When Ru2MoAl7Co [Cm] is calculated with r²SCAN, the longitudinal sound velocity vl (polycrystalline) is 6.827 km/s, the speed of sound (shear waves, polycrystal) is 3.814 km/s and the elastic Debye temperature θD is 524.2 K.

We ran r²SCAN on MnPtCoGe [F-43m] (remark: doubtful: the cell is unstable against strain in DFT) and found that its longitudinal sound velocity vl (polycrystalline) is 4.719 km/s, its speed of sound (shear waves, polycrystal) is 2.280 km/s and its elastic Debye temperature θD is 318.6 K.

We ran SevenNet-0 (machine-learned potential) on YGaBr6 [Fm-3m] and found that its longitudinal sound velocity vl (polycrystalline) is 3.689 km/s, its speed of sound (shear waves, polycrystal) is 2.012 km/s and its elastic Debye temperature θD is 196.2 K.

When CsCrS₂O₈ [P3̄, #147] is calculated with GGA-PBEsol, the longitudinal sound velocity vl (polycrystalline) is 4.262 km/s, the speed of sound (shear waves, polycrystal) is 2.643 km/s and the elastic Debye temperature θD is 353.3 K.

When NbRh₃B [Pm3̄m, #221] is calculated with PET-MAD-S 1.6 (machine-learned potential), the longitudinal sound velocity vl (polycrystalline) is 5.935 km/s, the speed of sound (shear waves, polycrystal) is 3.076 km/s and the elastic Debye temperature θD is 429.8 K.

When Mg₂GdPd [I4/mmm, #139] is calculated with r²SCAN, the longitudinal sound velocity vl (polycrystalline) is 3.482 km/s, the speed of sound (shear waves, polycrystal) is 1.322 km/s and the elastic Debye temperature θD is 162.8 K.

When Ta₂Nb₂Ru₅Co [P1̄, #2] is calculated with GGA-PBEsol (remark: doubtful: it relaxed to a cell whose proportions differ from the given one's by over 8%), the longitudinal sound velocity vl (polycrystalline) is 5.690 km/s, the speed of sound (shear waves, polycrystal) is 2.864 km/s and the elastic Debye temperature θD is 389.6 K.

When Co4InNi [P-6m2] is calculated with r²SCAN+rVV10, the longitudinal sound velocity vl (polycrystalline) is 5.542 km/s, the speed of sound (shear waves, polycrystal) is 3.014 km/s and the elastic Debye temperature θD is 431.8 K.

We ran PET-OMat-S (machine-learned potential) on Sc₆Al₂O [Fm3̄m, #225] and found that its longitudinal sound velocity vl (polycrystalline) is 6.606 km/s, its speed of sound (shear waves, polycrystal) is 3.861 km/s and its elastic Debye temperature θD is 475.6 K.

We ran PET-OMat-S (machine-learned potential) on Cs₂WI₆ [Fm3̄m, #225] and found that its longitudinal sound velocity vl (polycrystalline) is 1.258 km/s, its speed of sound (shear waves, polycrystal) is 0.590 km/s and its elastic Debye temperature θD is 55.12 K.

We ran PET-MAD-S 1.6 (machine-learned potential) on rocksalt niobium monocarbide [Fm3̄m, #225] and found that its longitudinal sound velocity vl (polycrystalline) is 6.789 km/s, its speed of sound (shear waves, polycrystal) is 3.697 km/s and its elastic Debye temperature θD is 545.7 K. Experiment gives it a Debye temperature of 790 K (calorimetric, T³ term of the low-temperature heat capacity).

When FePd₃Ag [Cmcm, #63] is calculated with GGA-PBEsol, the longitudinal sound velocity vl (polycrystalline) is 4.872 km/s, the speed of sound (shear waves, polycrystal) is 2.361 km/s and the elastic Debye temperature θD is 324.1 K.

When W₃Sn [Pm3̄n, #223] is calculated with PET-OMAD-S (machine-learned potential), the longitudinal sound velocity vl (polycrystalline) is 4.824 km/s, the speed of sound (shear waves, polycrystal) is 2.550 km/s and the elastic Debye temperature θD is 333.3 K.

We ran HSE on RuMn [P4/mmm] (remark: doubtful: it relaxed to a cell whose proportions differ from the given one's by over 8%) and found that its longitudinal sound velocity vl (polycrystalline) is 4.784 km/s, its speed of sound (shear waves, polycrystal) is 2.233 km/s and its elastic Debye temperature θD is 304.0 K.

When NiSeTe [P2₁3, #198] is calculated with PET-OMat-S (machine-learned potential), the longitudinal sound velocity vl (polycrystalline) is 4.073 km/s, the speed of sound (shear waves, polycrystal) is 2.143 km/s and the elastic Debye temperature θD is 264.6 K.

We ran GGA-PBEsol on Cu₃RuF₇ [Cm, #8] and found that its longitudinal sound velocity vl (polycrystalline) is 3.735 km/s, its speed of sound (shear waves, polycrystal) is 1.631 km/s and its elastic Debye temperature θD is 234.9 K.

When Ti8Co6PdPt [P2/m] is calculated with r²SCAN, the longitudinal sound velocity vl (polycrystalline) is 5.800 km/s, the speed of sound (shear waves, polycrystal) is 3.044 km/s and the elastic Debye temperature θD is 420.3 K.

We ran GGA-PBEsol on InGaSe₂ [Fd3̄m, #227] and found that its longitudinal sound velocity vl (polycrystalline) is 3.546 km/s, its speed of sound (shear waves, polycrystal) is 1.669 km/s and its elastic Debye temperature θD is 198.7 K.

We ran PET-OMat-S (machine-learned potential) on VAu₃ [Pm3̄m, #221] and found that its longitudinal sound velocity vl (polycrystalline) is 2.998 km/s, its speed of sound (shear waves, polycrystal) is 0.884 km/s and its elastic Debye temperature θD is 115.5 K.

We ran GGA-PBEsol on MnRu₅Sn₆ [C2/m, #12] and found that its longitudinal sound velocity vl (polycrystalline) is 5.056 km/s, its speed of sound (shear waves, polycrystal) is 2.675 km/s and its elastic Debye temperature θD is 332.5 K.

When UPd₄Al [F4̄3m, #216] is calculated with MACE-MPA-0 (machine-learned potential), the longitudinal sound velocity vl (polycrystalline) is 4.302 km/s, the speed of sound (shear waves, polycrystal) is 1.913 km/s and the elastic Debye temperature θD is 246.4 K.

We ran r²SCAN on Be₄FeGe [F4̄3m, #216] (on the lattice of Be4FeSi) and found that its longitudinal sound velocity vl (polycrystalline) is 8.472 km/s, its speed of sound (shear waves, polycrystal) is 5.054 km/s and its elastic Debye temperature θD is 826.6 K.

We ran SevenNet-0 (machine-learned potential) on hafnium nickel tin half-Heusler and found that its longitudinal sound velocity vl (polycrystalline) is 4.034 km/s, its speed of sound (shear waves, polycrystal) is 1.758 km/s and its elastic Debye temperature θD is 221.4 K.

When LuPd₃ [Pm3̄m, #221] is calculated with PET-OMAD-S (machine-learned potential), the longitudinal sound velocity vl (polycrystalline) is 4.452 km/s, the speed of sound (shear waves, polycrystal) is 2.398 km/s and the elastic Debye temperature θD is 314.4 K.